When thallium bismuth disulfide (TlBiS₂) [R3m] is calculated with r2SCAN meta-GGA, the volume is 27.6 Å^3/atom. In experiments on TlBiS2 (R-3m), the volume is 26.59 Å³/atom (295 K, diffraction).
When Gd₄BiSbN₄ [P4/mmm] is calculated with HSE06 hybrid DFT, the calculated bandgap energy is 0.00 eV.
When PdPt₃Se₈ [R-3] (+2.4% (0001) biaxial strain, out-of-plane dimension fixed) is calculated with r2SCAN meta-GGA, the nearest-neighbor distance averaged over all atoms is 2.583 angstrom, the shortest bond length from Se to its first coordination sphere is 2.566 angstrom and the longest Se–neighbour distance in the first coordination sphere is 2.827 angstrom.
When NiAs-type BaO [P63/mmc] (-0.8% biaxial strain in the (11-20) plane) is calculated with G0W0+BSE, the median energy of optical transitions is 7.090 eV.
We ran HSE06 hybrid DFT on Sr₂PtCd [R3m] and found that its density of states N(E) averaged over approximately EF ± 0.2 eV is 0.518 states/eV per atom.
When Li2Pb2Se3 [C2/m] is calculated with DFT-LDA (remark: doubtful: the gap is so narrow that the bands may be crossed or inverted), the calculated direct band gap is 0.716 eV.
We ran PET-MAD-S 1.6 (machine-learned potential) on Ti3Ir2PdGaAl2 [Amm2] and found that its bulk modulus K is 162 GPa.
We ran N12-SX on Ca₃SnF₂ [Cmcm] (at 0.5 GPa) and found that its calculated bandgap energy is 1.35 eV.
We ran GGA-PBEsol on In₂BAs₃ [I4/mmm] and found that its formation energy is 0.39 eV per atom.
We ran HSE06 hybrid DFT on AuAsTe [C2/c] and found that its density ρ is 8.249 g cm⁻³, its nearest-neighbor distance averaged over all atoms is 2.559 angstrom, its a-axis length is 11.42 angstrom, its cell parameter along the b axis is 4.741 angstrom, its lattice parameter c is 12.17 angstrom and its angle β between the conventional lattice vectors a and c is 102.5 degrees.
When ScPd₂Sb [Fm-3m] is calculated with r2SCAN meta-GGA, the density of states N(E) averaged over approximately EF ± 0.4 eV is 0.316 states/eV per atom.
When ilmenite-type zinc metasilicate [R-3] (under biaxial strain of -1% in the (10-10) plane) is calculated with HSE06 hybrid DFT, the volume is 8.9 Å^3/atom. When unstrained ZnSiO3 (C2/c) is measured, the volume is 11.05 Å³/atom (diffraction).
We ran r2SCAN meta-GGA on Cu4AsN7 [R3] and found that its density ρ is 5.259 g cm⁻³, its nearest-neighbor distance averaged over all atoms is 1.564 angstrom, its a-axis length is 7.044 angstrom, its lattice parameter c is 9.416 angstrom and its average distance from the Cu site to its 6 nearest neighbors is 2.254 angstrom.
We ran GGA-PBEsol on brannerite-type zinc metavanadate (uniaxial strain ∥ [001]: -1%) (remark: doubtful) and found that its average electron effective mass is 1.60 m_e.
When wakefieldite (yttrium vanadate) is calculated with mBJ, the direction-averaged hole mass mh (harmonic mean) is 4.913 m_e.
We ran HSE06 hybrid DFT on FePt2Ni8 [C2/m] and found that its total magnetic moment per atom is 0.93 μB/atom.